Simulation summary

## LiMoS2 (P-1), neutral S vacancy (site 2 of 4), 32-atom cell
TASK results
calculated width of the largest electronic gap close to E_F: 0.698 eV
calculated E_LUMO − E_HOMO: 0.698 eV

## BaGaTaO5 (C2/c), P substituting for O (site 1 of 3), 1 in 20
HSE06 results
calculated width of the largest electronic gap close to E_F: 2.131 eV
calculated E_LUMO − E_HOMO: 2.131 eV
net spin magnetisation per cell: 1 μ_B
largest local spin magnetic moment μ_spin: 0.528 μ_B

## Cs2TeO2F4 (C2/m)
ωB97X results
calculated width of the largest electronic gap close to E_F: 10.35 eV
calculated E_LUMO − E_HOMO: 10.35 eV

## CdZn3Se4 (Cm), In substituting for Cd, 1 in 4
PBEsol results
calculated width of the largest electronic gap close to E_F: 0.768 eV
calculated E_LUMO − E_HOMO: 0.000 eV
experimental value: CdZn3Se4 (alloy, F-43m): band gap = 2.46 eV (film, 15 K, photoluminescence)

## InGa3TeSe3 (P1)
SCAN+rVV10 results
calculated width of the largest electronic gap close to E_F: 0.778 eV
calculated E_LUMO − E_HOMO: 0.778 eV

## silicon phosphide, sheet
HSEsol results
calculated width of the largest electronic gap close to E_F: 2.134 eV
calculated E_LUMO − E_HOMO: 2.134 eV

## ordered In0.5Ga0.5S0.5Se0.5 (C2/m, #12), arsenic replacing sulfur (As(S)), sublattice concentration 1/6
LDA results
calculated width of the largest electronic gap close to E_F: 0.693 eV
calculated E_LUMO − E_HOMO: 0.000 eV

## Na2TlFeO4 (P2/m, #10), hafnium replacing thallium (Hf(Tl)), sublattice concentration 1/4
r2SCAN0 results
remark: doubtful: the run may have ended in a false, metastable or unconverged electronic or spin state
calculated width of the largest electronic gap close to E_F: 3.073 eV
calculated E_LUMO − E_HOMO: 0.000 eV
net spin magnetisation per cell: 0.000 μ_B
largest local spin magnetic moment μ_spin: 4.177 μ_B

## LiCuIn2S4 (I-4, #82)
DD-RSH-CAM results
calculated width of the largest electronic gap close to E_F: 2.605 eV
calculated E_LUMO − E_HOMO: 2.605 eV

## Ba2ZrPdO6 (Fm-3m), Ti substituting for Zr, 1 in 4
r2SCAN results
calculated width of the largest electronic gap close to E_F: 0.817 eV
calculated E_LUMO − E_HOMO: 0.817 eV

## LuIn8As9 (R3m, #160), dopants on mutually distant sites
HSE06 results
calculated width of the largest electronic gap close to E_F: 0.814 eV
calculated E_LUMO − E_HOMO: 0.814 eV
pair binding energy (negative = bound): -0.029 eV

## BeZn5S3Se3 (Cm, #8)
r2SCANh results
calculated width of the largest electronic gap close to E_F: 2.977 eV
calculated E_LUMO − E_HOMO: 2.977 eV

## rock-salt quicklime, indium replacing calcium (In(Ca)), sublattice concentration 1/27
r2SCAN+D4 results
calculated width of the largest electronic gap close to E_F: 2.887 eV
calculated E_LUMO − E_HOMO: 0.476 eV
experimental value: undoped CaO (Fm-3m): band gap = 7.03 eV

## LiH2N, neutral H vacancy in a sheet, 48-atom cell
HSEsol results
remark: doubtful
calculated width of the largest electronic gap close to E_F: 2.453 eV

## MgY2O4 (Imma, #74), neutral magnesium-on-yttrium antisite defect (Mg(Y)) (6-fold site), 28-atom host supercell
BEEF-vdW results
calculated width of the largest electronic gap close to E_F: 3.751 eV
calculated E_LUMO − E_HOMO: 0.000 eV

## TlMnAlF6 (P312, #149), chlorine replacing fluorine (Cl(F)), sublattice concentration 1/18
HSE06 results
calculated width of the largest electronic gap close to E_F: 5.184 eV
calculated E_LUMO − E_HOMO: 5.184 eV
net spin magnetisation per cell: 15 μ_B
largest local spin magnetic moment μ_spin: 4.465 μ_B